{"compound": "Al2AsSb", "space_group": "P-4m2, no. 115", "system": "-1.2% biaxial strain in the (001) plane", "method": "PET-OMAD-S (machine-learned potential)", "remark": "without LO-TO splitting", "ω_max(Γ) [cm⁻¹]": 355}
{"compound": "barium strontium telluride Ba4SrTe5", "space_group": "R-3m, no. 166", "system": "+2.4% uniaxial strain along [0001]", "method": "HSE06 hybrid DFT", "remark": "without LO-TO splitting", "ω_max(Γ) [cm⁻¹]": 145}
{"compound": "Ag-Cu compound Ag9Cu", "space_group": "P4/mmm, no. 123", "method": "EAM (force field)", "remark": "without LO-TO splitting", "ω_max(Γ) [cm⁻¹]": 191}
{"compound": "Bi2Te2Se", "space_group": "P2_1/m, no. 11", "lab value": "Bi2Te2Se (R-3m): highest zone-centre phonon = 154.7 cm⁻¹ (4 K, Raman scattering)", "method": "r2SCAN meta-GGA", "remark": "without LO-TO splitting", "ω_max(Γ) [cm⁻¹]": 162}
{"compound": "Hf2CSb", "space_group": "P6_3/mmc, no. 194", "method": "HISS", "remark": "without LO-TO splitting", "ω_max(Γ) [cm⁻¹]": 586}
{"compound": "lanthanum indium carbide LaInC", "space_group": "P4/nmm, no. 129", "method": "DFT (PBEsol)", "remark": "without LO-TO splitting", "ω_max(Γ) [cm⁻¹]": 505}
{"compound": "KMgBi", "space_group": "P4/nmm", "system": "at 4 GPa", "method": "DFT-LDA", "remark": "without LO-TO splitting", "ω_max(Γ) [cm⁻¹]": 281}
{"compound": "calcium tantalum oxide Ca3Ta2O8", "space_group": "R-3m, no. 166", "method": "SevenNet-0 (machine-learned potential)", "remark": "without LO-TO splitting", "ω_max(Γ) [cm⁻¹]": 887}